Calculated properties

Within DFT (PBEsol), Nb substituting for Au in beta-Ti3Au (Pm-3n) (1 in 8) is found to have a density of states within about 0.4 eV of the Fermi level of 1.204 states/eV per atom.
WMo2SSe5 (Cm) was studied in HSE06+D3, where its theoretical band gap equals 1.49 eV.
a RuRhAlSi(110) slab (F-43m) (t_film = 6.2 Å) was studied in DFT (PBEsol), where its density of states within about 0.2 eV of the Fermi level equals 0.545 states/eV per atom.
Within M06-2X, In2TeSe (P-6m2) (remark: doubtful) is found to have a theoretical widest gap near the Fermi level of 2.741 eV and a theoretical gap between filled and empty levels of 2.741 eV.
The (010) surface of Ta2NbAsP2 (Amm2) (10.0 Å film) was studied in r²SCAN+D3(BJ)-ATM+SOC, where its density of states within about 0.2 eV of the Fermi level equals 0.276 states/eV per atom.
The (11-20) surface of HfNbCSn (P63mc) (8.1 Å film) was studied in DFT (r2SCAN), where its mean distance to the nearest neighbour equals 2.333 Å, its distance between the film's outermost nuclei equals 6.826 Å and its shortest distance between two atoms equals 2.081 Å.
The (10-10) surface of Mg5Cu (P-62m) (4.6 Å film) was studied in rVV10, where its work function equals 3.60 eV.
Hf4O (Fdd2) was studied in DFT (PBEsol), where its density of states within about 0.2 eV of the Fermi level equals 0.539 states/eV per atom, its shear modulus (Hill average) equals 77.51 GPa, its Young's modulus (Hill average) equals 197.7 GPa, its Poisson's ratio (Hill average) equals 0.275, its longitudinal speed of sound in a polycrystal equals 4.287 km/s and its transverse speed of sound in a polycrystal equals 2.387 km/s.
Within hybrid DFT (HSE06), a Rb4IrO4(100) slab (I4/m) (t_film = 12.2 Å) (remark: not the ground state) is found to have an electron affinity of 1.03 eV.
Within PET-OMat-S (machine-learned potential), Sr substituting for Np (Sr_Np) in NpH3 (P-3m1) (1 of 12 replaced) is found to have a substitution energy of -0.38 eV.
A neutral Te-on-I antisite defect (Te_I) in BiTeO3I (P21/c) (supercell size: 24 atoms) was studied in rVV10, where its net spin moment of the cell equals 1 μB and its largest spin moment on one atom equals 0.558 μB.
NaAcPb2S4 (I4/mmm) was studied in r²SCAN+SOC (remark: doubtful: it includes the strain energy of another functional's geometry), where its formation energy equals -1.36 eV/atom.
Within PET-OMat-S (machine-learned potential), a neutral Ta-on-Ru antisite in TaRu2Pt (P4/mmm) (32-atom cell, from the pure elements) is found to have a formation energy of 0.03 eV.
Within hybrid DFT (HSE06), Nb substituting for Ta in YTaGe (I4/mmm) (1 in 10) is found to have a substitution energy of -0.18 eV.
Within DFT (r2SCAN), a neutral Ru-on-Sr antisite in Sr2ScRuO6 (R-3) (30-atom cell) (remark: not the ground state) is found to have a mean outward shift of the defect site's first shell of neighbours of 0.001 Å and a largest shift of a host atom of 0.524 Å.
Within r²SCAN+SOC, an AuZn2Ga(110) slab (P4/mmm) (t_film = 7.4 Å) (remark: doubtful) is found to have a density of states within about 0.2 eV of the Fermi level of 0.275 states/eV per atom.
Within HSE06+D3(BJ), a two-dimensional (2D) nanosheet of Nb3Se2 (I4/mmm) (1-layer) is found to have a density of states within about 0.2 eV of the Fermi level of 0.281 states/eV per atom.
Measurements on Hg3AsS4Br (P63mc) find a band gap of 2.43 eV (optical absorption). Hg3AsS4Br (P63mc) was studied in TASK, where its theoretical widest gap near the Fermi level equals 2.418 eV and its theoretical gap between filled and empty levels equals 2.418 eV.
C substituting for N (C_N) (site 2 of 3) in α-P3N5 (C2/c) (1 of 20 replaced) was studied in DFT (PBEsol), where its substitution energy equals 3.85 eV.
Experimentally, VO2 (phase not stated) has an optical gap of 0.6 eV (threshold of d-d transitions, semiconducting phase, optical absorption). Within WC, paramontroseite VO2 is found to have a theoretical band gap of 0.00 eV.
Within DFT (r2SCAN), a triclinic CuWO4(110) slab (t_film = 6.9 Å) (remark: not the ground state) is found to have a surface energy of 0.86 J/m2.
P substituting for Se (site 3 of 7) in Zr2Pt2SSe7 (P3m1) (1 in 21) was studied in HSE06+D3(BJ), where its substitution energy equals 1.86 eV.
a CuPtSb(001) slab (Cmce) (t_film = 6.4 Å) was studied in DFT (r2SCAN) (remark: doubtful), where its work function equals 4.68 eV.
Y4BSeS2 (Cmmm) was studied in HSEsol, where its bulk modulus equals 93 GPa.
I substituting for S (I_S) (6-fold site) in Nb6SnS8 (P-3) (1 of 16 replaced) was studied in MACE-MPA-0 (machine-learned potential), where its substitution energy equals 3.16 eV.
Within vdW-DF3-opt2, the (10-11) surface of Cu6Zn (R-3) (12.7 Å film) (remark: doubtful: it includes the strain energy of another functional's geometry) is found to have a surface energy of 1.93 J/m2.
Within DFT (r2SCAN), Pd8Al7Ir (P1) (intermediate defect pair) is found to have a shortest distance between the two Ir atoms of 4.351 Å.
Within DFT (PBEsol), the (100) surface of Ru2O5 (C2/m) (7.7 Å film) is found to have a density of states within about 0.2 eV of the Fermi level of 0.595 states/eV per atom.
Within DFT (PBEsol), ScHfRhCo (F-43m) is found to have a lowest optical phonon at the zone centre (negative if imaginary) of 146.1 cm⁻¹.
In substituting for Mg (In_Mg) (8-fold site) in Mg4Ag3Ga (P4/mmm) (1 of 16 replaced) was studied in DFT (r2SCAN) (remark: doubtful), where its substitution energy equals 0.38 eV.
Within mBEEF, a neutral Ir vacancy (next to 11 Ir and 1 Mn) in MnIr8 (I4/mmm) (27-atom cell) is found to have a density of states within about 0.4 eV of the Fermi level of 0.968 states/eV per atom, a spin polarisation near the Fermi level of 0.94 % and a largest spin moment on one atom of 3.349 μB.
The (110) surface of HfZrRuCo (F-43m) (6.7 Å film) was studied in PET-OMat-S (machine-learned potential), where its surface energy equals 1.73 J/m2.